Task: estimate the optB88-vdW result for hcp elemental iron (P63/mmc, hexagonal) (under biaxial strain of +1.5% in the (0001) plane).
Answer: lowest zone-center optical phonon frequency (negative if imaginary) 213.9 cm^-1

Task: estimate the PBE+U result for hexagonal Fe6 Gd1 Sn6 (P6/mmm, hexagonal).
Answer: largest local spin magnetic moment μ_spin 7.000 μB

Task: estimate the PBEsol result for cubic Cd1 Mg3 O4 (Pm-3m, cubic) (pressurized to 4.5 GPa).
Answer: lattice parameter along the a axis 4.355 Å, volumetric mass density 5.011 g/cm³, average nearest-neighbor distance 2.178 Å, minimum distance from Mg to its nearest neighbors 2.178 Å, largest Mg–ligand distance in the first coordination shell 2.178 Å and dilatation ΔV/V -2.705 %

Task: estimate the PET-OMAD-S+D3(BJ) (machine-learned potential) result for hexagonal Br1 Cl3 Mg2 (P-6m2, hexagonal).
Answer: V/N 26 Å3/atom

Task: estimate the PBEsol result for tetragonal La1 Na1 O6 Sn2 (P4/mmm, tetragonal).
Answer: calculated minimum direct band gap 2.190 eV

Q: What does r2SCAN give for orthorhombic O6 Pb2 Sc1 Ta1 (Pmm2, orthorhombic) (uniaxially strained by +1% along [001]) (remark: doubtful)?
A: The hole effective mass (harmonic mean over directions) is 0.638 m_0.

Q: What does MACE-MPA-0 (machine-learned potential) give for tetragonal Fe1 La2 O6 Si1 (P4/mmm, tetragonal) (remark: without LO-TO splitting)?
A: The highest optical phonon frequency at Γ is 813 cm^-1.

Task: estimate the PBE result for tetragonal Ca1 Cu2 Se4 Sr1 (P4/mmm, tetragonal).
Answer: V/N 24 Å3/atom

Task: estimate the PBE result for monoclinic C2 Si1 Ta1 (Pm, monoclinic).
Answer: average nearest-neighbor distance at the 4-coordinate Ta site 2.093 Å

Q: What does PBE give for grattarolaite (Fe3PO7) (R3m) (+2.4% biaxial strain in the (0001) plane) (remark: not the ground state)?
A: The V/N is 13 Å3/atom.
Measurements on unstrained Fe3PO7 (R3m) find a volume of 11.54 Å³/atom (diffraction).

Q: What does r2SCAN give for HfTi4N5 (I4/m)?
A: The V/N is 10 Å3/atom.

Task: estimate the PBE result for rhombohedral Cu1 Ga1 In1 O4 (R3m, rhombohedral).
Answer: formation energy from the elements -1.3 eV per atom

Q: What does PBE+D3(BJ) give for trigonal In4 S1 Se1 Te2 (P3m1, trigonal) (under biaxial strain of -0.5% in the (0001) plane)?
A: The lattice parameter along the a axis is 4.117 Å, the cell length c is 16.81 Å, the volumetric mass density is 5.554 g/cm³, the average nearest-neighbor distance is 2.716 Å, the minimum distance from Te to its nearest neighbors is 2.803 Å and the largest Te–ligand distance in the first coordination shell is 2.807 Å.

Task: estimate the PET-OMat-S (machine-learned potential) result for tetragonal Ni1 Pt1 Zr2 (P4/mmm, tetragonal).
Answer: elastic constant C44 26.32 GPa, ν_VRH 0.450, vL (polycrystal) 4.019 km s⁻¹, S-wave velocity of the polycrystalline material 1.210 km s⁻¹ and Debye temperature derived from elastic moduli 157.5 K

Q: What does PW91 give for HfSiC2 (R3m) (remark: doubtful)?
A: The electron band mass is 0.62 m_0.

Task: estimate the PBE result for monoclinic Ge2 Ni3 Pt1 Si2 (Pm, monoclinic) (under biaxial strain of +1.5% in the (001) plane).
Answer: lattice parameter along the a axis 5.504 Å, unit cell dimension b 3.524 Å, cell length c 5.775 Å, volumetric mass density 8.489 g/cm³, average nearest-neighbor distance 2.358 Å and minimum distance from Pt to its nearest neighbors 2.378 Å

Task: estimate the PBE+D3(BJ) result for demicheleite-(Br) (BiSBr) (Pnma).
Answer: electron band mass 0.39 m_0

Q: What does r2SCAN+rVV10 give for BiSbTe2 (P3m1)?
A: The V/N is 34 Å3/atom.

Q: What does PBE give for tetragonal Ni2 Sb1 Tm5 (I4/mcm, tetragonal)?
A: The formation energy from the elements is -0.6 eV per atom.

Q: What does PBE give for orthorhombic Al7 As6 P1 (Imm2, orthorhombic) (under biaxial strain of +0.5% in the (001) plane)?
A: The largest As–ligand distance in the first coordination shell is 2.492 Å and the strain along the (001) plane normal is -0.480 %.

Task: estimate the PBEsol result for tetragonal Te5 Tl2 (I4/m, tetragonal) (+1.6% (110) biaxial strain, out-of-plane dimension fixed).
Answer: average nearest-neighbor distance 2.916 Å, minimum distance from Tl to its nearest neighbors 2.900 Å and largest Tl–ligand distance in the first coordination shell 2.903 Å

Task: estimate the PBEsol result for orthorhombic Cs1 Ga1 O1 Se1 (Pmm2, orthorhombic).
Answer: volumetric mass density 4.980 g/cm³, average nearest-neighbor distance 2.284 Å, lattice parameter along the a axis 3.402 Å, unit cell dimension b 4.028 Å, cell length c 7.242 Å and average nearest-neighbor distance at the 2-coordinate Cs site 2.796 Å

Q: What does LDA give for HgBr2 (P42/nmc) (-3% biaxial strain in the (001) plane)?
A: The calculated minimum direct band gap is 1.104 eV.
When unstrained HgBr2 (Cmc21) is measured, the band gap is 3.6 eV.

Q: What does AM05 give for hexagonal Na1 P1 Sn1 (P63mc, hexagonal)?
A: The V/N is 25 Å3/atom.

Q: What does r2SCAN give for cubic Al1 La2 O6 Ru1 (Fm-3m, cubic)?
A: The formation energy from the elements is -2.9 eV per atom.

Q: What does LDA give for beta-cobalt metal?
A: The density of electronic states g(E) within roughly 0.2 eV on either side of the Fermi level is 1.099 states/eV per atom, the Fermi velocity averaged over the Fermi surface is 3.921 10⁵ m/s, the spin polarization near EF is -73.50 %, the largest local spin magnetic moment μ_spin is 1.633 μB and the energy relative to hcp is 24.62 meV atom⁻¹.
Experimentally, Co (cubic close-packed (fcc), nanocrystalline, Fm-3m) has an ordered moment of 1.8 μB (film, 21.6 nm, for Co, 300 K, SQUID magnetometry).

Q: What does PBE give for an atomically thin sheet of Se3 Te1 W2 (in-plane εxx = εyy = +0.8%) (remark: doubtful)?
A: The electron affinity χ is 3.5 eV.

Q: What does PBE+D3(BJ) give for 2H-WSSe (P63mc) (remark: without LO-TO splitting)?
A: The highest optical phonon frequency at Γ is 416 cm^-1.
Measurements on WSSe (P3m1) find a highest zone-centre phonon of 422 cm⁻¹ (film, 1 layer, 10 K, Raman).

Task: estimate the PET-OMat-S+D3(BJ) (machine-learned potential) result for monoclinic Bi1 Br8 Nb1 (C2/m, monoclinic) (under biaxial strain of -0.75% in the (001) plane).
Answer: V/N 32 Å3/atom

Task: estimate the PET-MAD-S 1.6 (machine-learned potential) result for AlBN2 (P3m1) (+2% biaxial strain in the (0001) plane).
Answer: V/N 8 Å3/atom

Task: estimate the r2SCAN result for tetragonal Ge1 Sn1 (I-4m2, tetragonal).
Answer: density of electronic states g(E) within roughly 0.2 eV on either side of the Fermi level 0.401 states/eV per atom and Fermi velocity averaged over the Fermi surface 13.07 10⁵ m/s

Task: estimate the PBE+U result for cubic Co1 Eu1 Fe12 (Fm-3c, cubic).
Answer: formation energy from the elements 0.1 eV per atom